First-principles data

zirconium diselenide (ZrSe2) (space group P-3m1) was studied in r²SCAN+rVV10, where its volume per atom equals 25.7 A^3/atom. Within LDA, InGaAl2O6 (space group Cm) (-1% biaxial strain in the (001) plane) is found to have a volume per atom of 10.0 A^3/atom. Within LDA, alpha-Sn (space group Fd-3m) is found to have a volume per atom of 33.9 A^3/atom. When it is measured, the volume is 34.19 Å³/atom (diffraction). sodium orthovanadate (Na3VO4) (space group I-42m) (+1.6% (001) biaxial strain) was studied in PBE (remark: without LO-TO splitting), where its highest phonon wavenumber at q = 0 (without LO–TO splitting) equals 800 1/cm. Within LDA, B2SbAs (space group P-4m2) is found to have an elastic stiffness c33 of 231.0 GPa, an elastic stiffness c44 of 120.7 GPa, a νH of 0.163, a theoretical Vickers hardness (Hv, empirical model) of 15.55 GPa, a longitudinal sound speed in the polycrystalline material of 6.645 km s⁻¹ and an isotropic aggregate VS of 4.217 km s⁻¹. LiCuIn2S4 (space group I-4) was studied in PBE, where its elastic stiffness c13 equals 41.21 GPa, its elastic stiffness c33 equals 69.29 GPa, its elastic stiffness c44 equals 29.85 GPa, its νH equals 0.313, its longitudinal sound speed in the polycrystalline material equals 4.421 km s⁻¹ and its isotropic aggregate VS equals 2.308 km s⁻¹. Within HSE06@PBE, KI (space group Fm-3m) is found to have a calculated lowest direct bandgap of 4.744 eV. In experiments on KI (Fm-3m), the band gap is 6.17 eV. Within revPBE, PtCu2Al3 (space group P4/mmm) (remark: doubtful: it includes the strain energy of another functional's geometry) is found to have a formation enthalpy of -0.41 eV atom⁻¹.